Computed values

[r2SCAN+rVV10 shifted to the HSE06 gap] PmBiO2Br2 [P4mm]: refractive index at 589 nm (across c) = 2.41, refractive index at 589 nm (along c) = 2.28
[r2SCAN] ThFeAsN [P4/nmm, #129]: largest spin moment within a sphere = 2.89 μB
[r2SCAN] Mn4RhS8 [C2/m, #12]: elastic constant (C44) = 45.7 GPa, elastic constant (C55) = 29.5 GPa, elastic constant (C66) = 50.1 GPa, elastic constant (C15) = -8.1 GPa, elastic constant (C25) = -2.6 GPa, elastic constant (C35) = -11.2 GPa
[HSE06] Pt2GaTe3 [P-3m1, #164]: calculated band gap with spin-orbit coupling = 0.00 eV
[r2SCAN+rVV10] Ba3Sr2CaTe6 [C2/m, #12]: calculated band gap = 1.9 eV
[r2SCAN+U+rVV10] C3H3MnNaO6 [P213]: shear modulus = 10.8 GPa, Young's modulus = 26.4 GPa, Poisson ratio = 0.23, density = 1.90 g/cm³, hydrostatic bulk modulus = 16.0 GPa, universal anisotropy index = 0.43
[r2SCAN] NaMoO2(AsO4) [Pca21]: volume = 14 Å³ per atom
[r2SCAN+rVV10] C14H18Cl2N6O6Pd [P-1, #2]: volume = 10 Å³ per atom [measured: volume 10.84 Å³/atom (233 K, diffraction)]
[r2SCAN] VRh8Pt2 [P-1, #2]: mean Bader basin volume (V) = 9.1 Å³, mean Bader basin volume (Rh) = 14.0 Å³, mean Bader basin volume (Pt) = 15.9 Å³
[r2SCAN] Ag4In3Sn2 [C2/m, #12]: elastic constant (C11) = 68.5 GPa, elastic constant (C12) = 48.1 GPa, elastic constant (C13) = 48.9 GPa, elastic constant (C22) = 82.1 GPa, elastic constant (C23) = 56.5 GPa, elastic constant (C33) = 75.6 GPa
[r2SCAN] Y2Rh3PdIn2 [P3m1]: electrons per atom (filled shells, In 5s) = 1.2, band centre from the Fermi level (filled shells, In 5s) = -6.08 eV, electrons per atom (filled shells, In 5p) = 2.0, band centre from the Fermi level (filled shells, In 5p) = -2.96 eV
[r2SCAN+rVV10] Y6Sb2Te3S [C2/m]: mean Bader charge (Y) = 1.67 e, mean Bader charge (Sb) = -1.87 e, mean Bader charge (Te) = -1.47 e, mean Bader charge (S) = -1.88 e